{"formula": "Sc2Mn2O7", "sg": "Fd-3m", "xc": "r2SCANh", "calculated widest gap near the Fermi level [eV]": 2.836, "calculated gap between filled and empty levels [eV]": 2.836, "largest spin moment on one atom [μB]": 2.730}
{"formula": "Rh4Cu", "sg": "I4/m, #87", "case": "(110) surface, 4.2 Å slab", "xc": "HSE", "calculated band gap [eV]": 0.00}
{"formula": "Cs2ZnSnTe4", "sg": "I-42m", "case": "(100) surface, 9.0 Å film", "xc": "r2SCAN+SOC", "electron affinity [eV]": 3.64}
{"formula": "Ag2ZnAsS4", "sg": "I-4, #82", "case": "neutral V_Zn, 32-site supercell", "xc": "HSE", "density of states within about 0.4 eV of the Fermi level [states/eV per atom]": 0.262}
{"formula": "nickelous oxide", "sg": "R-3m, #166", "case": "Hf_Ni, sublattice concentration 1/14", "xc": "PBEsol+DMFT", "largest lasting moment of a d shell in the paramagnet [μB]": 1.888, "largest instantaneous moment of a d shell [μB]": 1.917}
{"formula": "Sn2Ge5Se5Te2", "sg": "Imm2, #44", "xc": "vdW-DF-C09", "calculated band gap [eV]": 0.00}
{"formula": "HgRhF6", "sg": "R-3, #148", "case": "neutral Rh_i, 32 atoms per supercell, pure elements as reference", "xc": "GGA-PBEsol", "defect formation energy [eV]": 0.04}
{"formula": "Rb2TcF6", "sg": "P-3m1", "case": "neutral F vacancy, 27-atom cell, from the pure elements", "xc": "r2SCAN+D3(BJ)", "defect formation energy [eV]": 4.68}
{"formula": "Nb2CSe2", "case": "N_C in a sheet, sublattice concentration 1/9", "xc": "HISS", "remark": "doubtful: the cells may differ in a second way, such as a distortion that only some of them made, so their differences needn't come from the stated change", "density of states within about 0.4 eV of the Fermi level [states/eV per atom]": 0.133}
{"formula": "Cs2CaI4", "sg": "I4/mmm", "case": "Br substituting for I (2-fold site), 1 in 20", "xc": "HSE", "calculated widest gap near the Fermi level [eV]": 4.797, "calculated gap between filled and empty levels [eV]": 4.797}
{"formula": "ordered Ga0.375Al0.625P0.5As0.5", "sg": "R3m, #160", "case": "neutral V_P (site 3 of 4), 48-site supercell", "xc": "GGA-PBEsol", "remark": "doubtful", "net spin moment of the cell [μB]": 0.375, "largest spin moment on one atom [μB]": 0.034}
{"formula": "HfTi2SiC4", "sg": "P3m1, #156", "case": "(11-20) surface, 6.7 Å slab", "xc": "HISS", "ionization potential [eV]": 4.51}
{"formula": "ordered In0.75Ga0.25P0.75As0.25", "sg": "Amm2, #38", "case": "Ti_Ga, sublattice concentration 1/4", "xc": "LDA", "remark": "doubtful: the moment doesn't fit the electron count, so bands are partly filled on this k-mesh", "net spin moment of the cell [μB]": 0.889, "largest spin moment on one atom [μB]": 0.874}
{"formula": "ordered Ga2.5Al0.5NP2", "sg": "Cm, #8", "case": "C_N (site 1 of 2), sublattice concentration 1/6", "xc": "HSE", "calculated widest gap near the Fermi level [eV]": 0.882, "calculated gap between filled and empty levels [eV]": 0.000}
{"formula": "Sc3AsTe3", "sg": "P21/m", "case": "(010) surface, 3.9 Å film", "xc": "GGA-PBEsol", "ionization potential [eV]": 5.19}
{"formula": "ordered Cd0.25Hg0.75Te", "sg": "Amm2, #38", "case": "Au_Hg (site 1 of 2), sublattice concentration 1/12", "xc": "HSE", "remark": "doubtful: it includes the strain energy of another functional's geometry", "substitution energy [eV]": 1.02}
{"formula": "Ca4AsS2Cl", "sg": "I4/mmm, #139", "case": "P_As, sublattice concentration 1/4", "xc": "r²SCAN", "lattice constant a [Å]": 5.760, "lattice constant c [Å]": 11.69, "mean distance from the doped site to its 6 nearest neighbours [Å]": 2.825, "change in volume per atom [%]": -0.503}
{"formula": "FrTlCl3", "sg": "Fm-3m, #225", "case": "(110) surface, 11.7 Å slab", "xc": "HSE", "calculated band gap [eV]": 1.98}
{"formula": "IrCo3Si2", "sg": "Pmc21, #26", "xc": "r²SCAN", "density of states within about 0.4 eV of the Fermi level [states/eV per atom]": 0.586, "spin polarisation near the Fermi level [%]": -38.56, "largest spin moment on one atom [μB]": 1.399}
{"formula": "AgBi2Se3Cl", "sg": "P21/m, #11", "case": "(010) surface, 4.1 Å slab", "xc": "GGA-PBEsol", "electron affinity [eV]": 4.04}
{"formula": "CeNiB4", "sg": "I4/mmm, #139", "xc": "WC", "density of states within about 0.4 eV of the Fermi level [states/eV per atom]": 0.870}
{"formula": "wurtzite gallium mononitride", "case": "Au_Ga, 25% Au substitution", "xc": "TM", "remark": "doubtful", "net spin moment of the cell [μB]": 0.139, "largest spin moment on one atom [μB]": 0.061}
{"formula": "anticotunnite dimagnesium silicide", "xc": "vdW-DF2", "remark": "doubtful: it includes the strain energy of another functional's geometry", "energy of formation [eV per atom]": -0.06, "experiment": "Mg2Si (Fm-3m): formation enthalpy -67 kJ/mol, or -0.23 eV/atom"}
{"formula": "Mg4Ag3Ge", "sg": "R-3m", "case": "(11-20) surface, 11.6 Å film", "xc": "r²SCAN", "mean distance to the nearest neighbour [Å]": 2.820, "distance between the film's outermost nuclei [Å]": 9.498, "shortest distance between two atoms [Å]": 2.764}
{"formula": "Co8Si", "sg": "I4/mmm, #139", "case": "(110) surface, 20.8 Å slab", "xc": "optPBE-vdW", "work function [eV]": 4.90}
{"formula": "FeCuSb2Te2", "sg": "Pmc21, #26", "xc": "SOGGA", "remark": "not the ground state", "energy of formation [eV per atom]": 0.20}
{"formula": "Co2PtPd", "sg": "P4/mmm", "case": "(110) surface, 5.6 Å film", "xc": "GGA-PBEsol", "density of states within about 0.2 eV of the Fermi level [states/eV per atom]": 1.624, "spin polarisation near the Fermi level [%]": -77.06, "largest spin moment on one atom [μB]": 2.103}
{"formula": "ordered BaAg2Sn1.5Ge0.5", "sg": "P-4m2, #115", "xc": "HSE", "density of states within about 0.4 eV of the Fermi level [states/eV per atom]": 0.413}
{"formula": "IrSF", "case": "sheet", "xc": "HSE12s", "remark": "doubtful", "ionization potential [eV]": 6.82}
{"formula": "Ga3Al3P2As4", "sg": "Pm, #6", "case": "Si_As (site 4 of 4), sublattice concentration 1/8", "xc": "r²SCAN", "calculated gap between filled and empty levels [eV]": 0.000}
{"formula": "Ti2Pt3Cu3", "sg": "R32, #155", "case": "(10-10) surface, 4.0 Å slab", "xc": "GGA-PBEsol", "work function [eV]": 4.49}
{"formula": "CuMnSeTe", "sg": "Cm, #8", "case": "neutral Mn_Cu, 32-site supercell", "xc": "GGA-PBEsol", "density of states within about 0.4 eV of the Fermi level [states/eV per atom]": 0.499, "spin polarisation near the Fermi level [%]": 5.53, "net spin moment of the cell [μB]": 3.37, "largest spin moment on one atom [μB]": 3.904}